Simulation summary

At the PBE+D3(BJ) level, TiS2 [P63/mmc] (remark: doubtful) shows a mean density of states in a window of roughly ±0.2 eV centred on EF of 0.281 states/eV per atom.
At the DFT-PBEsol level, ordered Ba₀.₅Sr₀.₅Bi₃ [P4/mmm] (uniaxial [100] strain of -1%) (remark: doubtful) shows a mean density of states in a window of roughly ±0.2 eV centred on EF of 0.535 states/eV per atom and a ΔE vs. the undeformed cell of 0.162 meV/atom.
At the PET-OMat-S (machine-learned potential) level, TaAlN [P4/nmm] shows an E_f of -0.61 eV atom⁻¹.
According to TPSS, Ga₃Al₂PAs₄ [R3m] (uniaxial [0001] strain of -1%) has a calculated electronic band gap of 1.06 eV.
According to SevenNet-l3i5 (machine-learned potential), ZrSi₂Ge₃ [I4̄m2] has a stiffness matrix element C11 of 106.2 GPa, a stiffness matrix element C12 of 42.35 GPa, a stiffness matrix element C13 of 66.96 GPa, a stiffness matrix element C33 of 123.4 GPa and a stiffness matrix element C44 of -10.75 GPa.
According to DFT-PBE, TaSbO5 [Cmcm] has a S-wave velocity of the polycrystalline material of 3.424 km s⁻¹ and a Debye temperature from elastic constants of 472.6 K.
According to PET-OMat-S (machine-learned potential), Cd2ZnS2Se [I-4m2] (+1% biaxial strain in the (001) plane) has a ΔE vs. the undeformed cell of 0.877 meV/atom and a mean in-plane stress (negative in compression) of 0.552 GPa.
According to MACE-MPA-0 (machine-learned potential), RhCoAl₂ [P4/mmm] (uniaxial [100] strain of +0.75%) has a lowest zone-center optical phonon frequency (negative if imaginary) of 161.9 cm-1.
According to RPBE+U, Pb₃ZrO₅ [I4/mcm] has an electron effective mass m* of 0.83 m₀.
According to AM05, ordered ZnS₀.₅Se₀.₅ [P4/mmm] (remark: doubtful) has a ⟨vF⟩ of 4.125 10⁵ m/s.
According to DFT-PBE, Ta₂O₅ (tantalum pentoxide) [Pmmn] has an average volume per atom of 13.9 Å^3/atom. Experimentally, Ta2O5 (Pmmm) has a volume of 12.73 Å³/atom (diffraction).
At the PBE+D3(BJ) level, Sb₂Te₃ (antimony telluride) [R3̄m] (external pressure of 4 GPa) shows a ΔV/V of -7.264 %.